Q: What does PBE give for the (010) surface of Ga2AlAs2Sb (space group Cm, no. 8) (thickness t = 8.4 Å)?
A: The electron affinity is 3.96 eV.

Task: estimate the r2SCAN result for Na4MgZnSi2O8 (space group P1, no. 1).
Answer: energy of mixing from Na2MgSiO4 and Na2ZnSiO4 in the Pc structure -0.153 meV/atom

Task: estimate the PBEsol result for NaTlGeF6 (space group F-43m).
Answer: bulk modulus 36 GPa

Q: What does PW91 give for substitutional P on the Se site (P_Se) in cubic PdSe2 (1 of 16 replaced)?
A: The density of states within about 0.4 eV of the Fermi level is 0.547 states/eV per atom.

Task: estimate the PBEsol result for Cd4As2S (space group P3m1).
Answer: lattice constant a 4.447 Å, lattice constant c 11.64 Å, density 5.258 g/cm³, mean distance to the nearest neighbour 2.514 Å and shortest distance between two atoms 2.392 Å

Q: What does rVV10 give for a two-dimensional structure of CrOCl (space group Pmmn, no. 59) (3-layer stack)?
A: The cleavage energy is 0.30 J/m2.

Task: estimate the HSE06@PBE result for a film, in (0001) orientation, of SiO2 (around 7 angstroms thick, outermost oxygen swapped out for sulfur).
Answer: calculated smallest direct gap 4.196 eV

Task: estimate the PBE result for a neutral S vacancy (V_S) (site 2 of 4) in Mo3ReS8 (space group Pmm2, no. 25) (supercell size: 24 atoms).
Answer: density of states within about 0.4 eV of the Fermi level 0.193 states/eV per atom

Task: estimate the PBEsol result for substitutional Cd on the Sc site (Cd_Sc) in La2ScAlO6 (space group R-3, no. 148) (1 of 4 replaced).
Answer: net spin moment of the cell 1 μB and largest spin moment on one atom 0.088 μB

Q: What does PET-OMAD-S+D3(BJ) (machine-learned potential) give for a two-dimensional structure of β-InSe (space group P63/mmc, no. 194) (3-layer stack)?
A: The cleavage energy is 0.50 J/m2.

Task: estimate the HSE06@PBE result for a neutral N self-interstitial (N_i) in Si4N4SeO (space group Cm, no. 8) (supercell size: 30 atoms).
Answer: calculated gap between filled and empty levels 2.513 eV, net spin moment of the cell 1 μB and largest spin moment on one atom 0.275 μB

Q: What does HSE06 give for substitutional Al on the Si site (Al_Si) (site 2 of 2) in HfSiC2 (space group P3m1, no. 156) (1 of 8 replaced)?
A: The calculated widest gap near the Fermi level is 0.990 eV, the calculated gap between filled and empty levels is 0.270 eV, the net spin moment of the cell is 1 μB and the largest spin moment on one atom is 0.204 μB.

In the lab, GaP (F-43m) shows a band gap of 2.25 eV (p-type).
Q: What does HSE06 give for the (110) surface of zinc-blende GaP (thickness t = 3.8 Å)?
A: The calculated band gap is 2.56 eV.

Task: estimate the SCAN result for the (11-20) surface of KSn2AsBr2 (space group P-6m2) (8.3 Å film).
Answer: ionization potential 4.27 eV

Q: What does PBEsol give for Li4SiGeO6 (space group Cm, no. 8)?
A: The bulk modulus is 77 GPa.

Task: estimate the PBEsol result for the (110) surface of RuRhGa2 (space group Fm-3m) (6.3 Å film).
Answer: mean distance to the nearest neighbour 2.552 Å, distance between the film's outermost nuclei 4.377 Å and shortest distance between two atoms 2.513 Å

Task: estimate the PBEsol result for Mg4SnGeSi2N8 (space group P1, no. 1).
Answer: static dielectric constant 9.3

Task: estimate the HSE06@PBE result for the (10-10) surface of AlInO3 (space group P63/mmc, no. 194) (thickness t = 11.3 Å).
Answer: calculated band gap 2.94 eV

Q: What does r2SCAN give for K4Pb2P2BrCl (space group Immm) (remark: doubtful: the cell and its end members may not have kept one structure)?
A: The energy of mixing from K2PbPCl and K2PbPBr in the Cmmm structure is -2.000 meV/atom.

Q: What does r2SCAN+D3(BJ) give for MoSeTe (space group Pm, no. 6)?
A: The lattice constant a is 6.139 Å, the lattice constant b is 3.381 Å, the lattice constant c is 13.49 Å and the β of the conventional cell is 93.27 °.

When undoped InGaS3 (P61) is measured, the band gap is 2.73 eV (imaging spectroscopic ellipsometry).
Task: estimate the LAK result for a neutral interstitial Li atom (Li_i) in InGaS3 (space group R32, no. 155) (supercell size: 30 atoms) (remark: doubtful: the k-points may have missed a band edge, or a crossing of bands).
Answer: calculated widest gap near the Fermi level 1.665 eV and calculated gap between filled and empty levels 0.000 eV

In experiments on WO3 (phase not stated), the band gap is 2.8 eV (orthorhombic).
Q: What does PBE give for tetragonal WO3 (space group P4/nmm, no. 129)?
A: The calculated widest gap near the Fermi level is 0.585 eV and the calculated gap between filled and empty levels is 0.585 eV.

Q: What does MACE-MPA-0+D3(BJ) (machine-learned potential) give for neutral antisite S on the Se sublattice (S_Se) in SnPtS2Se2 (space group P2/m, no. 10) (relative to the pure elements, supercell of 24 atoms)?
A: The formation energy is -0.12 eV.

Task: estimate the PBE result for AuSbO4 (space group C2/c) (remark: doubtful).
Answer: electron effective mass 0.88 m_e

Q: What does PBEsol give for the (111) surface of fcc Ru (thickness t = 6.6 Å)?
A: The density of states within about 0.2 eV of the Fermi level is 0.981 states/eV per atom.

Q: What does rev-vdW-DF2 give for a neutral Nb interstitial in NbW2MoSe8 (space group Pmm2) (24-atom cell) (remark: doubtful: the cells may differ in a second way, such as a distortion that only some of them made, so their differences needn't come from the stated change)?
A: The density of states within about 0.4 eV of the Fermi level is 0.314 states/eV per atom.

Q: What does PBEsol give for the (100) surface of Ag3Cd (space group Pnnm, no. 58) (thickness t = 10.0 Å)?
A: The mean distance to the nearest neighbour is 2.854 Å, the distance between the film's outermost nuclei is 8.736 Å and the shortest distance between two atoms is 2.821 Å.

Task: estimate the PBE result for a film, in (100) orientation, of LaScTe (~9 Å thick, indexed on the ordered crystal's axes).
Answer: density of states within about 0.2 eV of the Fermi level 1.147 states/eV per atom

Task: estimate the PBE+D3(BJ) result for the (11-20) surface of MgZn3O4 (space group P3m1, no. 156) (thickness t = 8.1 Å).
Answer: electron affinity 3.66 eV

Q: What does PBE give for the (100) surface of ScTaRu2Si2 (space group Pmn21, no. 31) (thickness t = 8.0 Å)?
A: The density of states within about 0.2 eV of the Fermi level is 0.754 states/eV per atom.

Q: What does PBE give for a neutral Si-on-Ta antisite (8-fold site) in hexagonal Ta5Si3 (space group P63/mcm) (32-atom cell)?
A: The density of states within about 0.4 eV of the Fermi level is 0.625 states/eV per atom.

Task: estimate the HSE06+D3(BJ)-ATM result for a neutral Ta vacancy (V_Ta) in TaNbO5 (space group P21/m, no. 11) (supercell size: 28 atoms) (remark: doubtful: the moment doesn't fit the electron count, so bands are partly filled on this k-mesh).
Answer: calculated widest gap near the Fermi level 2.659 eV, calculated gap between filled and empty levels 0.000 eV, net spin moment of the cell 2 μB and largest spin moment on one atom 0.625 μB